DFT results

Task: estimate the PBE+D3(BJ) result for hafnium(IV) chloride in P2/c.
Answer: volume 27.3 Å³/atom
As measured, it has a volume of 27.35 Å³/atom (diffraction).

Task: estimate the PBE result for TmFe₂SiGe in I4mm (1 + 1 superlattice).
Answer: magnetic moment 0.60 μB/atom

Q: What does rev-vdW-DF2 give for a nanosheet of indium gallium sulfide (InGaS₂) (two layers, parallel, S over a hollow) (remark: doubtful)?
A: The electron affinity is 5.19 eV.

Q: What does PET-OMAD-S (machine-learned potential) give for CdZnSSe in P3m1?
A: The volume is 23.5 Å³/atom.